formula & space group & system & functional & remark & result & experiment \\
\hline
Bi3SbTe6 & - & isolated sheet, +2.4% uniaxial strain along a shortest lattice vector & HSE06@PBE & - & computed band gap 1.1 eV & - \\
YScV2O6 & P-3m1 & no spin & PBEsol & - & density of states within about 0.2 eV of the Fermi level 0.903 states/eV per atom & - \\
TiSiS2 & Pmm2 & - & PET-MAD-S 1.6 (machine-learned potential) & doubtful: it includes the strain energy of another functional's geometry & formation energy -0.7 eV/atom & - \\
Cs4Sb3Cl3 & Cm & - & LDA & - & computed band gap 0.0 eV & - \\
ordered Hf0.5Zr0.5S2 & - & isolated sheet, +3% uniaxial strain in its plane, at right angles to a shortest lattice vector & GLLB-SC & - & hole mass (harmonic mean over directions) 0.317 m_e & - \\
ordered W0.375Mo0.625N & C2/m & -1% uniaxial strain along [001] & r2SCAN & - & lattice constant c 9.774 Å & - \\
B2 LuAu & - & - & PBEsol & - & bulk modulus 107 GPa & - \\
hexagonal rhenium diboride & - & +2% uniaxial strain along [1-100] & PBEsol & - & density of states within about 0.2 eV of the Fermi level 0.211 states/eV per atom; energy relative to the unstrained cell 6.591 meV/atom; uniaxial stress, positive in tension 11.53 GPa & - \\
CuAgIn5Sn & P4mm & - & r2SCAN & doubtful & density of states within about 0.2 eV of the Fermi level 0.338 states/eV per atom & - \\
AuGaH4 & Cmmm & - & rev-vdW-DF2 & - & formation energy 0.3 eV/atom & - \\
CsTlF3 & Fm-3m & +0.8% biaxial strain in the (110) plane & PET-OMAD-S (machine-learned potential) & - & volume 22 Å³/atom & - \\
bismuth antimonate & P-4m2 & at 15 GPa & PBEsol & doubtful & shortest distance from Sb to its first shell of neighbours 2.082 Å; longest distance from Sb to its first shell of neighbours 2.082 Å & - \\
molybdenum & - & - & LDA & - & volume 15 Å³/atom & volume = 15.59 Å³/atom (diffraction) \\
Li2BiNbO6 & P4/m & - & LDA & - & formation energy -2.0 eV/atom & - \\
TaVO5 & P21/m & +2.4% biaxial strain in the (001) plane & HSE06 & - & computed smallest direct gap 3.261 eV & - \\
NiAg9 & P-6m2 & - & PBEsol & - & density of states within about 0.2 eV of the Fermi level 0.428 states/eV per atom; spin polarisation near the Fermi level -13.31 %; largest spin moment on one atom 0.230 μB & - \\
kesterite Cu2ZnSnSe4 & I-4 & +1% uniaxial strain along [110] & PBEsol & - & lattice constant c 11.26 Å; density 5.710 g/cm³; mean distance to the nearest neighbour 2.423 Å; shortest distance from Sn to its first shell of neighbours 2.591 Å; longest distance from Sn to its first shell of neighbours 2.596 Å; mean transverse strain -0.320 % & Cu2ZnSnSe4 (tetragonal, I-4): density = 5.657 g/cm³ (single crystal, grown by chemical transport, X-ray density); unstrained Cu2ZnSnSe4 (I-4): a = 5.688, c = 11.338 Å (XRD) \\
SRO214 & Fmmm & - & PBEsol & doubtful: it relaxed to a cell whose proportions differ from the given one's by over 8% & volume 13 Å³/atom & Sr2RuO4 (I4/mmm): volume = 13.64 Å³/atom (diffraction) \\
Ta2Nb4AsP5 & Cm & -2% uniaxial strain along [010] & r2SCAN & - & energy relative to the unstrained cell 5.206 meV/atom; uniaxial stress, positive in tension -5.143 GPa & - \\
defect chalcopyrite mercury gallium sulfide & - & -1% uniaxial strain along [001] & CHGNet 0.3.0 (machine-learned potential) & - & volume 24 Å³/atom & unstrained HgGa2S4 (I-4): volume = 22.21 Å³/atom (diffraction) \\
SnSi6Ge7 & R3 & +1.6% biaxial strain in the (0001) plane, other dimensions held & GFN1-xTB (tight binding) & - & energy relative to the unstrained cell 6.447 meV/atom; mean in-plane stress, positive in tension 2.622 GPa & - \\
rock-salt caesium iodide & - & - & MACE-MPA-0 (machine-learned potential) & - & volume 58 Å³/atom & CsI (Pm-3m): volume = 47.62 Å³/atom (diffraction) \\
InGa5Al2S8 & P3m1 & - & PBE0@PBE & - & computed band gap 2.6 eV & - \\
MnP-type PdSi & Pnma & at 1.5 GPa & PBE & - & volume 15 Å³/atom & PdSi (Pnma) at ambient pressure: volume = 14.65 Å³/atom (diffraction) \\
Fe3Co2Mn & P-3m1 & on the lattice of Fe3Co2Pt & PBE & - & computed band gap 0.0 eV & - \\
LaBi2O4Cl & P4/mmm & on the lattice of YBi2O4Cl & PBEsol & - & bulk modulus 102 GPa & - \\
TaZrCN & R3m & - & PBE & - & density of states within about 0.2 eV of the Fermi level 0.292 states/eV per atom; mean Fermi velocity 7.792 10⁵ m/s & - \\
chalcopyrite NaPN2 & - & - & PBEsol & doubtful & hole mass (harmonic mean over directions) 1.512 m_e & - \\
HfPtS4 & P2/m & - & MACE-MPA-0 (machine-learned potential) & doubtful: it includes the strain energy of another functional's geometry & formation energy -0.8 eV/atom & - \\
AuInSe2 & P3m1 & - & PBE+D3(BJ) & - & density 6.970 g/cm³; mean distance to the nearest neighbour 2.590 Å; lattice constant a 4.322 Å; lattice constant c 6.917 Å; mean distance from the In site to its 7 nearest neighbours 3.184 Å & - \\
TiSe2O6 & P21/c & -0.8% biaxial strain in the (001) plane & PBEsol & - & computed smallest direct gap 2.559 eV & - \\
HfSnSe4 & - & isolated sheet, -1% uniaxial strain along a shortest lattice vector & optB86b-vdW & - & density of states within about 0.2 eV of the Fermi level 0.195 states/eV per atom & - \\